DFT results

crystal & space group & theory & remark & volume [Å³/atom] & observed \\
\hline
CoSi$_2$Y$_2$ & #12 & DFT-PBEsol & - & 18 & - \\
Mg5In2Sn2 & C2/m & DFT-PBEsol & - & 24 & - \\
LuCuO3 & Pnma & DFT-PBEsol & - & 11 & - \\
BaSrCo4P8 & P4/mmm & SG4 & - & 16 & - \\
GeTiTe3 & R-3 & rVV10 & - & 29 & - \\
Co$_3$Ir$_5$Rh & #44 & DFT-PBEsol & doubtful & 13 & - \\
ordered Al$_2$Se$_{2.5}$S$_{0.5}$ & #8 & DFT (r2SCAN) & - & 25 & - \\
antiperovskite tetramanganese nitride & - & PET-OMat-S (machine-learned potential) & - & 11 & volume = 11.57 Å³/atom (diffraction) \\
ordered Ga$_{0.2}$Al$_{0.8}$As$_{0.8}$Sb$_{0.2}$ & #119 & PET-MAD-S 1.6+D3(BJ) (machine-learned potential) & - & 24 & - \\
Hf$_2$V$_3$W$_4$ & #71 & DFT-PBEsol & - & 16 & - \\
ordered Hf$_{0.4}$Zr$_{0.6}$S$_{0.2}$Se$_{1.8}$ & #8 & r2SCAN+D3(BJ) & - & 25 & - \\
Ag$_2$Cl$_6$Hf & #162 & rVV10 & - & 26 & - \\
Sc$_7$Y$_3$ & #12 & DFT-PBEsol & - & 26 & - \\
ClF$_2$GeRb & #11 & PET-MAD-S 1.6 (machine-learned potential) & - & 24 & - \\
Hf$_3$N$_8$ScWY$_2$ & #12 & DFT-PBEsol & - & 12 & - \\
magnesium telluride (MgTe) & #59 & DFT (r2SCAN) & - & 36 & MgTe (P63mc): volume = 33.00 Å³/atom (diffraction) \\